DFT results

* ZrO2 (P42/nmc), -0.8% uniaxial strain along [100]: PBEsol softest optical mode frequency at q = 0 (negative if unstable) 104.9 cm-1, mean high-frequency relative permittivity 5.592, mean long-wavelength refractive index 2.365 [experiment: ZrO2 (tetragonal, P42/nmc): refractive index 2.05 (film, visible region, approximate); unstrained ZrO2 (tetragonal, P42/nmc): electronic permittivity 4.9 (orientation average)]
* Hf$_3$ZrO$_8$ (hafnium zirconium oxide) (P$\bar{4}$m2), +1.6% biaxial strain in the (110) plane: LDA total energy per atom referenced to zero strain 7.387 meV per atom, average in-plane stress (tensile positive) 7.087 GPa
* hafnium titanate (I$\bar{4}$m2), +3% uniaxial strain along [001]: PBEsol mean high-frequency relative permittivity 5.386, mean long-wavelength refractive index 2.321, refractive index difference n$_e$ − n$_o$ -0.142 [experiment: HfTiO4 (orthorhombic, Pbcn): refractive index 2.2 (film, at 550 nm, annealed, XPS Hf:Ti 0.38:0.62)]
* PtPdSi$_2$ (platinum palladium silicide) (Pmn2$_1$), +1.2% uniaxial strain along [100]: SevenNet-0 (machine-learned potential) total energy per atom referenced to zero strain 0.250 meV per atom, axial stress under uniaxial loading (tensile positive) 0.410 GPa
* wurtzite lithium bromide: vdW-DF-cx theoretical E$_g$ (direct) 4.981 eV [experiment: LiBr (rock salt, Fm-3m): band gap 7.6 eV (mostly low-temperature values)]
* CdZn3S2Se2 (P3m1), +2.4% uniaxial strain along [1-100]: PBE V/N 23.4 Å³/atom
* CsKPdBr$_4$ (cesium potassium palladium bromide) (Pmmm): HSE06@PBE theoretical E$_g$ (direct) 2.685 eV
* HgBe3S4 (P3m1): PBE (remark: without LO-TO splitting) top zone-centre optical mode 625 cm-1
* L12 Ni3Pt (Pm-3m): PBE density of states within about 0.2 eV of the Fermi energy 1.634 states/eV per atom, average Fermi velocity 2.509 10⁵ m/s, spin polarization around the Fermi energy -67.34 %, largest on-site spin moment 0.719 μ_B
* rorisite (CaFCl): PBE Voigt–Reuss–Hill shear modulus 22.39 GPa, VRH Young's modulus 57.86 GPa, elastic stiffness c11 95.66 GPa, elastic stiffness c12 32.11 GPa, elastic stiffness c13 38.85 GPa
* CaCl2-type vanadium(IV) oxide: PBE density of states within about 0.4 eV of the Fermi energy 0.545 states/eV per atom, spin polarization around the Fermi energy 85.44 %, largest on-site spin moment 1.051 μ_B, total energy with respect to the C2/m structure 24.15 meV per atom
* HgCdSeTe (Pmm2): LDA softest optical mode frequency at q = 0 (negative if unstable) 22.94 cm-1
* W$_2$S$_3$Se (P3m1): PBE+D3(BJ) E$_f$ -0.84 eV/atom
* Mn-Fe-Pd compound Mn$_2$FePd$_3$ (Cmmm), +5.4% shear strain between [100] and [001]: LAK magnetic moment 2.00 Bohr magnetons per atom
* Yb$_2$SO (P4/mmm), +2% biaxial strain in the (001) plane, other dimensions held: MACE-MPA-0+D3(BJ) (machine-learned potential) total energy per atom referenced to zero strain 11.75 meV per atom, average in-plane stress (tensile positive) 5.021 GPa
* ScIn$_2$GaN$_4$ (scandium indium gallium nitride) (Cm), -1% biaxial strain in the (001) plane: LDA electron effective mass m* 0.16 mₑ
* Mo$_4$Se$_7$Te (Pm): PBE+D3(BJ) a 5.713 Å, unit cell dimension b 3.301 Å, length of lattice vector c 12.87 Å, volumetric mass density 7.279 g/cm^3, average nearest-neighbor distance 2.541 Å, lattice parameter β (conventional cell) 90.02 °
* InGaAlP$_3$ (indium gallium aluminum phosphide) (P3m1), +1.2% shear strain between [1-100] and [0001]: GW (G0W0 from LDA) theoretical energy gap 1.62 eV
* β-diantimony tritelluride, at 2 GPa: PBE+D3(BJ) V/N 29.1 Å³/atom [experiment: Sb2Te3 (R-3m) at ambient pressure: volume 31.24 Å³/atom (diffraction)]
* RuMoN2 (P-3m1): revPBE theoretical energy gap 0.00 eV
* WSSe (P-3m1): HSE06@PBE theoretical energy gap 1.16 eV [experiment: WSSe (P3m1): optical gap 1.9 eV (film, 1 layer, 0 K, photoluminescence)]
* rhombohedral indium(II) selenide: LDA theoretical energy gap 0.20 eV [experiment: band gap 1.32 eV (rhombohedral, indirect)]
* Cd$_4$SSe$_2$Te (Cm): PBEsol hole effective mass (harmonic mean over directions) 0.135 mₑ
* WMo$_2$VSe$_8$ (tungsten molybdenum vanadium selenide) (P$\bar{6}$m2), +0.5% biaxial strain in the (0001) plane: r2SCAN+rVV10 magnetic moment 0.08 Bohr magnetons per atom
* Mn$_5$S$_4$Se (R3m): MACE-MPA-0 (machine-learned potential) K$_0$ 31 GPa
* InAlAsSb (R3m): PBE (remark: doubtful) density of states within about 0.2 eV of the Fermi energy 0.040 states/eV per atom
* YHfC4 (Pmmm): PBEsol V/N 10.1 Å³/atom
* Ge2HfZrO6 (R3m): GW (G0W0 from PBE) theoretical energy gap 4.81 eV
* Ta-Nb-Co compound TaNb$_3$Co$_8$ (P$\bar{4}$m2), -3% biaxial strain in the (001) plane: PBE V/N 12.4 Å³/atom
* CuAu-ordered InGaP$_2$: PBE+D3(BJ) V/N 22.8 Å³/atom
* dimagnesium silicate (Fd$\bar{3}$m), -1% uniaxial strain along [001]: rigid-ion Morse (force field) V/N 9.6 Å³/atom [experiment: unstrained Mg2SiO4 (Fd-3m): volume 9.36 Å³/atom (diffraction)]
* copper indium disulfide (Pmn2$_1$): PET-MAD-S 1.6 (machine-learned potential) V/N 21.3 Å³/atom [experiment: CuInS2 (I-42d): volume 21.04 Å³/atom (diffraction)]